formula  symmetry  case  theory  remark  result  measured
HfO₄V  P2₁, no. 4  -  r²SCAN  -  net magnetization 0.2 μ_B/atom  -
Al₃CoPtRh  P4mm, no. 99  neutral Al vacancy (V_Al) (next to 4 Pt and 4 Rh), simulation box of 24 atoms  GGA-PBE  -  near-Fermi-level density of states (DOS, window half-width ≈ 0.4 eV) 0.375 states/eV per atom; spin polarization ratio near the Fermi energy 14.85 %; net spin magnetization integrated over the cell 1.693 μ_B; largest local magnetic moment (spin contribution) 0.496 μ_B  -
AlIn₂N₆Sc₃  C2/m, no. 12  -  mBJ  -  directionally averaged hole effective mass (harmonic mean) 0.754 m_e  -
ordered Hf₀.₅Ti₀.₅Ga₂  I4̄m2, no. 119  neutral Hf on the Ga site (Hf_Ga) (next to 6 Ga, 2 Hf and 4 Ti), simulation box of 24 atoms  GGA-PBEsol  -  average outward displacement of the defect's nearest neighbors 0.023 Å; largest displacement of a host atom 0.074 Å  -
(100) IrSbTe surface  Pca2₁, no. 29  t_film = 12.8 Å  GGA-PBEsol  -  avg. NN distance rNN 2.596 Å; slab thickness d between the centres of the outermost atoms 11.21 Å; separation of the closest pair of atoms 2.535 Å  -
2H-MoS2  P63/mmc  I substituting for S, under +1% of biaxial strain in the (0001) plane, 1 in 16  PBE+D3(BJ)  -  cell length a 3.179 Å; lattice parameter c 12.32 Å; mean distance between the dopant and its 3 nearest neighbours 2.787 Å; volumetric strain based on volume per atom 2.459 %  -
(001) BFe surface  Cmcm, no. 63  t_film = 7.4 Å  GGA-PBE  -  near-Fermi-level density of states (DOS, window half-width ≈ 0.2 eV) 0.787 states/eV per atom; spin polarization ratio near the Fermi energy -60.81 %; largest local magnetic moment (spin contribution) 1.678 μ_B  -
(001) anti-PbCl2-type Cs₂Se surface  -  t_film = 5.3 Å  r²SCAN  -  avg. NN distance rNN 3.455 Å; slab thickness d between the centres of the outermost atoms 3.243 Å; separation of the closest pair of atoms 3.455 Å  -
ordered Ge₀.₅Si₀.₅C  R3m, no. 160  In replacing Si (In_Si), 1 in every 7 substituted  GGA-PBE  -  theoretical largest Eg near the Fermi energy 0.319 eV; theoretical energy gap between occupied and unoccupied states 0.000 eV  -
C₅Hf₆  C2/m, no. 12  neutral H interstitial (Hᵢ), simulation box of 33 atoms  GGA-PBEsol  -  near-Fermi-level density of states (DOS, window half-width ≈ 0.4 eV) 0.236 states/eV per atom  -
Li4Mg3Bi  Im-3m  -  RPBE  -  ΔHf -0.2 eV atom⁻¹  -
LiCuPb  P63/mmc  (11-20) surface, 9.3 Å film  GGA-PBE  -  surface energy σ 0.6 J/m^2  -
O₂Si  C2/c, no. 15  N replacing O (N_O) (site 3 of 3), x_N = 4.17%  GGA-PBEsol  -  mean distance between the dopant and its 2 nearest neighbours 1.678 Å; volumetric strain based on volume per atom 3.363 %  -
GeSb₂Te₄  -  neutral Ge vacancy (V_Ge) in a sheet, simulation box of 28 atoms  GGA-PBEsol  doubtful  net spin magnetization integrated over the cell 0.198 μ_B; largest local magnetic moment (spin contribution) 0.024 μ_B  -
MoSTe  -  neutral Te vacancy (V_Te) in a sheet, 36-atom simulation cell, biaxially strained in-plane by +1%  GGA-PBE  -  theoretical largest Eg near the Fermi energy 0.493 eV; theoretical energy gap between occupied and unoccupied states 0.493 eV  -
Co₃FeNi₂P₄  Pm, no. 6  -  GGA-PBE  -  mass density 6.730 g/cm3; avg. NN distance rNN 2.180 Å; cell length a 5.864 Å; b 3.124 Å; lattice parameter c 6.383 Å; interaxial angle β in the conventional cell 90.01 °  -
(0001) beta-Ge₃N₄ surface  -  t_film = 7.8 Å  HSE06@PBE  -  EA 4.9 eV  -
Ti3In  -  (0001) film, about 7 Å thick, with Sn for the outermost In  GGA-PBEsol  -  avg. NN distance rNN 2.842 Å; thickness t measured between outermost atomic centres 5.072 Å; nearest-neighbor distance between a substituted site and the rest of the film 2.926 Å  -
Hf2TiVO8  Pm  -  GGA-PBEsol  -  theoretical largest Eg near the Fermi energy 2.613 eV; theoretical energy gap between occupied and unoccupied states 0.222 eV  -
InSc3Al2N6  Cm  -  r²SCAN  doubtful: it includes the strain energy of another functional's geometry  ΔHf -1.5 eV atom⁻¹  -
(001) baddeleyite-type NOTa surface  -  t_film = 5.2 Å  TPSS  -  theoretical minimum direct band gap 2.036 eV  bulk NOTa (P21/c): smallest direct gap 2.67 eV (powder, optical)
rock-salt CZr  Fm3̄m, no. 225  Ta replacing Zr (Ta_Zr), 1 in every 16 substituted  revPBE  doubtful: it includes the strain energy of another functional's geometry  substitution energy E_sub 0.2 eV  -
(112̄0) LuO₃Y surface  P3m1, no. 156  t_film = 3.6 Å  GGA-PBEsol  -  surface energy σ 1.4 J/m^2  -
spherocobaltite (CCoO₃)  -  Cu replacing Co (Cu_Co), 1 in every 8 substituted  SCAN  doubtful: the moment doesn't fit the electron count, so bands are partly filled on this k-mesh  net spin magnetization integrated over the cell 3.006 μ_B; largest local magnetic moment (spin contribution) 2.717 μ_B  -
B6N3AsP2  P31m  -  GGA-PBE  -  ΔHf -0.1 eV atom⁻¹  -
CuPt-ordered GaAlAs2  R3m  (11-20) surface, 8.0 Å film  r²SCAN  -  EA 4.0 eV  -
(112̄0) Co₃Ni₂Ru surface  P3m1, no. 156  t_film = 6.3 Å  GGA-PBEsol  -  near-Fermi-level density of states (DOS, window half-width ≈ 0.2 eV) 1.363 states/eV per atom; spin polarization ratio near the Fermi energy -52.74 %; largest local magnetic moment (spin contribution) 1.918 μ_B  -
PtS₃SeSn  -  two-dimensional structure  GGA-PBEsol  -  average electron effective mass 0.62 m_e  -
(001) scheelite-type GeO₄Zr surface  -  t_film = 10.5 Å  GGA-PBEsol  -  theoretical band gap 3.9 eV  -
O₈PbSi₃  C2, no. 5  neutral O vacancy (V_O) (site 4 of 4), simulation box of 24 atoms  GGA-PBEsol  doubtful: the result may have an error that comes from the set-up or the analysis  average outward displacement of the defect's nearest neighbors 0.012 Å  -
Ta2S5  C2/m  sheet, 1 layer  PBE+D3(BJ)  -  cleavage energy Ecl 0.4 J/m^2  -
(101̄1) ilmenite-type LiNbO₃ surface  R3̄, no. 148  t_film = 4.3 Å  HSE06@PBE  -  theoretical minimum direct band gap 5.161 eV  bulk LiNbO3 (R3c): smallest direct gap 3.8 eV (single crystal, optical absorption)